| formula | symmetry | system | theory | remark | result | measured |
|---|---|---|---|---|---|---|
| HfRuVSi₂ | I4̄m2 | - | DFT (r2SCAN) | - | net magnetic moment 0.33 μB per atom | - |
| SrNbNO₂ | P4mm | strained +1.5% in shear between [100] and [001] | DFT-PBEsol | - | energy relative to the unstrained cell 0.664 meV/atom; shear stress 1.047 GPa | - |
| scandium(III) selenide (Sc₂Se₃) | Pnma | - | hybrid DFT (HSE06) | - | computed smallest direct gap 0.760 eV | Sc2Se3 (Fddd): band gap = 2.13 eV |
| CeCoSi3 | Fmm2 | - | SevenNet-l3i5 (machine-learned potential) | - | highest zone-centre vibration of the computed cell 442.3 cm⁻¹ | - |
| Rb₂SnCl₂I₄ | C2/m | - | DFT-PBEsol | without LO-TO splitting | highest zone-center phonon frequency 265 cm⁻¹ | - |
| wurtzite cadmium sulfide | - | uniaxially strained by +2% along [0001] | PET-OMat-S (machine-learned potential) | - | mean lattice thermal conductivity at 300 K 15.05 W/(m K); lattice thermal conductivity across the c axis at 300 K 14.26 W/(m K); lattice thermal conductivity along the c axis at 300 K 16.63 W/(m K); mean lattice thermal conductivity at 300 K with a single isotope of each element 15.71 W/(m K) | unstrained CdS (P63mc): thermal conductivity = 20 W/(m K) (283 K, handbook value); unstrained CdS (greenockite, P63mc): thermal conductivity = 14 W/(m K) (in the basal plane), thermal conductivity = 16 W/(m K) (along c) |
| Sc₂Ge | P4/nmm | - | PET-MAD-S 1.6 (machine-learned potential) | - | volume 20.9 Å³ per atom | - |
| MgHgZnS₃ | P3m1 | - | HLE17 | - | computed smallest direct gap 1.776 eV | - |
| Mg₂CdZn₃O₆ | P3m1 | - | DFT-PBEsol | - | bulk modulus 168 GPa | - |
| Al₂PSb | R3m | under 2 GPa pressure | DFT (r2SCAN) | - | volume 24.1 Å³ per atom | - |
| LaSc₂S₃ | P3̄m1 | - | PET-OMat-S (machine-learned potential) | without LO-TO splitting | highest zone-center phonon frequency 299 cm⁻¹ | - |
| In3AlAs3Sb | Pm | - | SOGGA | without LO-TO splitting | highest zone-center phonon frequency 328 cm⁻¹ | - |
| CaAl₂Se₄ | I422 | - | DFT-PBEsol | - | elastic constant C33 117.6 GPa; elastic constant C44 24.38 GPa; Poisson's ratio (Hill average) 0.264; longitudinal speed of sound in a polycrystal 4.071 km/s; transverse speed of sound in a polycrystal 2.307 km/s; elastic Debye temperature 263.7 K | - |
| MgSc₂Pd₃ | P4/mmm | - | mBEEF | doubtful | density of states within about 0.2 eV of the Fermi level 0.454 states/eV per atom | - |
| AgNa₂LaI₆ | R3 | - | DFT (r2SCAN) | - | volume 39.2 Å³ per atom | - |
| Ca₂MgTeO₆ | C2/m | - | hybrid DFT (HSE06) | - | formation energy -2.41 eV per atom | - |